Computed values

cotunnite-type BaBr2 was studied in BEEF-vdW, where its volume equals 36 Å³ per atom. Measurements on it find a volume of 33.90 Å³/atom (diffraction). BaV6O11 in P6_3/mmc was studied in rev-vdW-DF2, where its volume equals 10 Å³ per atom. Within r²SCAN+rVV10, CeRhIn5 in P4/mmm is found to have a volume of 23 Å³ per atom. Within r²SCAN, CsCdInTe3 in C2/c is found to have a volume of 41 Å³ per atom. When CsCdInTe3 (C2/c) is measured, the volume is 39.58 Å³/atom (293 K, diffraction).